Calculated properties

PBEsol predicts that Zn2Ga2O5 [R3m] (-3% biaxial strain in the (10-10) plane) (remark: without LO-TO splitting) has a highest phonon wavenumber at q = 0 (without LO–TO splitting) of 678 cm⁻¹.
HSE06 gives B2 GaCo (uniaxial ε_[001] = +2%, ε$_⊥$ = 0) a lowest q = 0 optical phonon frequency ν$_{opt}$ (minus sign if imaginary) of 229.1 cm⁻¹.
PBEsol+DMFT predicts that tetragonal Pt$_3$Nb$_2$ [I4/mmm] has a largest long-lived d-shell local moment in the paramagnetic state of 0.160 Bohr magnetons, a largest instantaneous d-shell magnetic moment of 1.719 Bohr magnetons and a mass enhancement m*/m of 1.098.
MACE-MPA-0 (machine-learned potential) predicts that monoclinic CoPtSi$_2$ [P2$_1$] has a formation energy from the elements of -0.47 eV/atom.
r2SCAN+rVV10 gives trigonal Sn$_2$As$_2$Te$_5$ [P$\bar{3}$m1] ((0001) in-plane biaxial strain of +1%) a lattice constant a of 4.270 Å, a unit-cell edge length c of 17.07 Å, a ρ$_{calc}$ of 6.317 g/cm³, a mean NN distance of 2.986 Å, a shortest Te–neighbor distance in the first coordination shell of 2.858 Å and a longest Te bond length in the first coordination shell of 3.138 Å.
r2SCAN predicts that tetragonal HfBa$_2$S$_4$ [I4/mmm] ((001) in-plane biaxial strain of -2.25%) has a strain energy per atom of 13.19 meV per atom and an average in-plane stress (tensile positive) of -3.589 GPa.
optPBE-vdW predicts that monoclinic Pt$_5$Rh [C2/m] (+1.2% uniaxial strain parallel to [100]) has a volume of 15.6 Å³ per atom.
r2SCAN gives RhIn2 [Cmc21] (-1.5% uniaxial strain along [001]) a calculated energy gap of 0.00 eV.
HISS gives MgTi2Rh3 [P4/mmm] a calculated energy gap of 0.00 eV.
WC predicts that LaAuO2 [R-3m] has a volume of 19.1 Å³ per atom.
HSE06 predicts that tetragonal Sr$_3$AsClBr$_2$ [P4/mmm] has a lowest q = 0 optical phonon frequency ν$_{opt}$ (minus sign if imaginary) of 32.41 cm⁻¹.
DD-r2SCANH gives CaMgAsCl [R-3m] (at 1.5 GPa) a calculated energy gap of 3.41 eV.
HSE06+D3(BJ) predicts that trigonal PbCdSeTe [P3m1] (at the lattice parameters of CdSnSeTe) (remark: doubtful: the gap is so narrow that the bands may be crossed or inverted) has a calculated energy gap of 0.13 eV.
MS2 gives NiCuP2 [P-3m1] (remark: doubtful: it includes the strain energy of another functional's geometry) a formation energy from the elements of -0.11 eV/atom.
Stillinger-Weber (force field) predicts that rhombohedral ZnCd$_5$SSe$_5$ [R3] ((0001) in-plane biaxial strain of +0.5%) has a lowest q = 0 optical phonon frequency ν$_{opt}$ (minus sign if imaginary) of 77.96 cm⁻¹.
HSE06 gives trigonal GaB$_2$P$_2$Sb [P3m1] (under 10 GPa) a calculated direct gap E$_g$,dir of 1.395 eV.
revM06 predicts that orthorhombic Al$_2$GaN$_3$ [Imm2] (under 6 GPa) has a calculated direct gap E$_g$,dir of 6.470 eV. Experiment gives Al2GaN3 (alloy, P63mc) a band gap of 4.87 eV (film, optical transmittance and reflectance).
PBEsol+SOC gives CoAgInSe3 [Cm] (remark: not the ground state) a mean density of states in a window of roughly ±0.2 eV centred on E$_F$ of 0.329 states/eV per atom, a largest local magnetic moment (spin contribution) of 2.201 Bohr magnetons and a magnitude of the largest atomic orbital magnetic moment of 0.183 Bohr magnetons.
PBEsol gives Bi2O2Se [I4/mmm] (at 10 GPa) a lowest q = 0 optical phonon frequency ν$_{opt}$ (minus sign if imaginary) of 79.09 cm⁻¹.
r2SCAN gives CdSiF6 [R-3] a volume of 12.3 Å³ per atom.
HSE06 predicts that orthorhombic SnBa$_2$OS$_3$ [Immm] has a volume of 24.1 Å³ per atom.
r2SCAN0 gives orthorhombic SeOF$_2$ [Pca2$_1$] (under 2 GPa) a calculated direct gap E$_g$,dir of 6.287 eV.
r2SCAN gives Sc2HfZn6 [P6/mmm] a volume of 16.8 Å³ per atom.
AM05 gives chalcopyrite-type CuPN$_2$ (+1.6% uniaxial strain parallel to [001]) a strain energy per atom of 1.590 meV per atom and a uniaxial tensile stress (negative in compression) of 3.407 GPa.